Compound & Space group & Case & Method & Volume [Å³/atom] & observed \\
\hline
Sc2PtSn & Fm-3m & - & r2SCAN+rVV10 & 19.8 & - \\
La$_{4}$Ni$_{3}$RuSi$_{4}$ & Pmm2, #25 & - & r²SCAN & 20.8 & - \\
GeLaS$_{3}$ & P2$_{1}$/c, #14 & - & r²SCAN & 24.1 & - \\
LiN$_{2}$NiSr$_{2}$ & P4$_{2}$/mnm, #136 & - & r²SCAN & 17.5 & - \\
BTb & R$\bar{3}$m, #166 & - & r2SCAN+rVV10 & 17.0 & - \\
GaMg$_{4}$Pd & I422, #97 & - & r²SCAN & 19.2 & - \\
In$_{18}$N$_{17}$OTi$_{36}$ & P$\bar{3}$m1, #164 & spin polarization neglected & r²SCAN & 14.3 & - \\
Ga$_{2}$PbSe$_{2}$Te$_{2}$ & Cccm, #66 & - & HSEsol & 28.4 & - \\
Cl$_{8}$LiNb$_{3}$ & Cmce, #64 & - & r²SCAN & 24.1 & - \\
InS$_{3}$Sb & Pnma, #62 & - & HSE06+D3 & 22.5 & - \\
HfS$_{5}$SeZr & Pm, #6 & - & optB86b-vdW & 21.1 & - \\
KWBr6 & Cm & - & r²SCAN & 35.2 & - \\
HoRh$_{2}$ & Fd$\bar{3}$m, #227 & - & r²SCAN & 17.3 & volume = 17.06 Å³/atom (diffraction) \\
HfIrZn & Pnma, #62 & - & r²SCAN & 16.7 & - \\
B$_{4}$Fe$_{3}$ & Immm, #71 & spin polarization neglected & r²SCAN & 7.5 & - \\
monoclinic Cu2GeS3 & Cc & - & HSEsol & 17.9 & - \\